[DFT-LDA] BrMg2P (P3m1) (remark: doubtful): hole effective mass (harmonic mean over directions) = 0.380 m₀
[HSE06@PBE] zircon (ZrSiO4): calculated bandgap energy = 6.89 eV; vs experimental value: band gap 6.5 eV (body-centred tetragonal, approximate)
[DFT (PBE)] C3O8Sn (P3m1): average volume per atom = 17.9 Å3/atom
[PBE+U] titanium dioxide (P3121), [11-20] axis strained uniaxially by +0.5% (remark: doubtful): hole effective mass (harmonic mean over directions) = 1.716 m₀; vs experimental value: unstrained TiO2 (anatase, I41/amd): hole mass 0.8 m_e
[MACE-MPA-0 (machine-learned potential)] AlCTiW (R3m): heat of formation = -0.43 eV/atom
[rev-vdW-DF2] PbSiPAs (R3m): lattice parameter a = 3.435 Å, c = 27.56 Å, ρ = 6.036 g/cc, mean nearest-neighbour distance = 2.444 Å
[PBE+D3] AsMg3P (Pmm2), (001) biaxial strain, ε∥ = +3%, ε⊥ = 0: E(ε) − E(0) = 16.20 meV per atom, avg. in-plane stress (+ = tension) = 3.489 GPa
[MACE-MPA-0 (machine-learned potential)] NbO10Ta3 (Pm) (remark: doubtful): heat of formation = -2.96 eV/atom
[DFT (PBE)] AlIn2N3 (P3m1): average volume per atom = 14.5 Å3/atom
[GFN1-xTB (tight binding)] 21R-silicon carbide, -3% axial strain along [1-100] at fixed cross-section: calculated smallest direct gap = 2.920 eV; vs experimental value: unstrained SiC (3C, F-43m): smallest direct gap 5.8 eV (X5v-X1c critical point transition, assigned with band calculation, reflectivity)
[DFT (r2SCAN)] CTiW (P3m1), (10-10) biaxial strain, ε = -1%: calculated bandgap energy = 0.00 eV
[DFT (PBEsol)] AlGa2N3 (P3m1): elastic modulus C33 = 406.9 GPa, elastic modulus C44 = 94.59 GPa, Poisson's ratio (Voigt–Reuss–Hill average) = 0.260, empirical Vickers hardness estimate = 16.64 GPa, polycrystalline longitudinal elastic wave velocity vl = 8.075 km/s, shear sound speed (polycrystalline) = 4.599 km/s
[GFN1-xTB (tight binding)] HfN5Ti3V (Cm), (100) biaxial strain, ε = +2%: E(ε) − E(0) = 10.26 meV per atom, avg. in-plane stress (+ = tension) = 8.158 GPa
[PET-MAD-S 1.6 (machine-learned potential)] simple cubic bismuth, at a pressure of 0.5 GPa: average volume per atom = 34.1 Å3/atom; vs experimental value: Bi (R-3m) at ambient pressure: volume 35.07 Å³/atom (78 K, diffraction)
[DFT (PBE)] InN4Ti3 (Pm-3m): average volume per atom = 10.5 Å3/atom
[GFN1-xTB (tight binding)] PtSe2, sheet, +4% uniaxial strain in its plane, at right angles to a shortest lattice vector: E(ε) − E(0) = 9.141 meV per atom, σ2D (uniaxial, tensile positive) = 1.849 N/m
[DFT (PBEsol)] MoNbS3Se (Pm) (remark: doubtful: it includes the strain energy of another functional's geometry): heat of formation = -1.00 eV/atom
[DFT (PBE)] AgCo2Ir (P3m1): magnetic moment per atom = 0.92 Bohr magnetons per atom
[LDA+SOC] MoTe4W (P-6m2), (0001) biaxial strain, ε = +0.5%: calculated smallest direct gap = 0.619 eV
[DFT (PBEsol)] AgAl (Cmmm), at the lattice parameters of IrAg: mean nearest-neighbour distance = 2.703 Å, average distance from the Al site to its 10 nearest neighbors = 2.735 Å
[DFT-LDA] AlLuO6Sc2 (R3): calculated bandgap energy = 4.32 eV
[PET-OMat-S (machine-learned potential)] HfTiZr2S8 (C222), +1.5% biaxial strain in the (100) plane: E(ε) − E(0) = 1.994 meV per atom, avg. in-plane stress (+ = tension) = 0.908 GPa
[DFT (PBE)] tetragonal pentatantalum trisilicide, (110) biaxial strain, ε = -3%: D(E) averaged from about 0.4 eV below to about 0.4 eV above EF = 0.363 states/eV per atom, E(ε) − E(0) = 41.01 meV per atom, avg. in-plane stress (+ = tension) = -14.27 GPa
[DFT (PBEsol)] Al2As3Ga2Sb (Amm2), [010] axis strained uniaxially by +0.75%: average volume per atom = 24.3 Å3/atom